First-principles data

Crystal, Symmetry, System, Theory, Result, experiment
GaHf2N, "P63/mmc, No. 194", -, PET-OMat-S (machine-learned potential), lowest zone-center optical phonon frequency (negative if imaginary) 55.28 cm⁻¹, -
CrNb2Ti, "P4/mmm, No. 123", -, MACE-MPA-0 (machine-learned potential), lowest zone-center optical phonon frequency (negative if imaginary) 106.9 cm⁻¹, -
Cu2SrTe2, "I4/mmm, No. 139", -1.2% uniaxial deformation along [100], rev-vdW-DF2, lowest zone-center optical phonon frequency (negative if imaginary) -73.56 cm⁻¹, -
Ni2Co, "I4/mmm, No. 139", -, DFT (PBEsol), lowest zone-center optical phonon frequency (negative if imaginary) 192.6 cm⁻¹, -
Hg2Zn2Se3Te, "P3m1, No. 156", -, Stillinger-Weber (force field), lowest zone-center optical phonon frequency (negative if imaginary) 33.45 cm⁻¹, -
Ta5As2P3, "P-6m2, No. 187", -, PET-OMat-S (machine-learned potential), lowest zone-center optical phonon frequency (negative if imaginary) 76.80 cm⁻¹, -
PdRu5Si4, "P4/mmm, No. 123", -, DFT (PBEsol), lowest zone-center optical phonon frequency (negative if imaginary) 59.78 cm⁻¹; e-ph resistivity at 300 K (I ∥ ab) 13.93 micro-ohm cm; phonon-limited resistivity along the c axis at 300 K 79.91 micro-ohm cm; electron-phonon coupling parameter 0.606; electronic mean free path ℓ at 300 K 8.705 nm, -
Sc3CoAl3Ge2, P-62m, +1.5% biaxial strain in the (10-10) plane, SevenNet-l3i5 (machine-learned potential), lowest zone-center optical phonon frequency (negative if imaginary) 116.7 cm⁻¹, -
Ti3STe5, P3m1, on the lattice of Hf3STe5, rVV10, lowest zone-center optical phonon frequency (negative if imaginary) 13.75 cm⁻¹, -
stannite-type SnZnCu2S4, -, -, DFT (PBEsol), "lowest zone-center optical phonon frequency (negative if imaginary) 73.30 cm⁻¹; average lattice thermal conductivity at 300 K 13.05 W/m-K; κL (⊥ c, 300 K) 13.69 W/m-K; c-axis lattice thermal conductivity at 300 K 11.78 W/m-K; direction-averaged lattice contribution to the thermal conductivity at 300 K with every element isotopically pure 13.33 W/m-K", "thermal conductivity = 3 W/(m K) (300 K, measured total conductivity of a poor electrical conductor)"
InAgBr4, "I-4, No. 82", pressurized to 3 GPa, HISS+SOC, lowest zone-center optical phonon frequency (negative if imaginary) 36.81 cm⁻¹, -
AuSrAs, "P63/mmc, No. 194", -, optB88-vdW, lowest zone-center optical phonon frequency (negative if imaginary) 49.51 cm⁻¹, -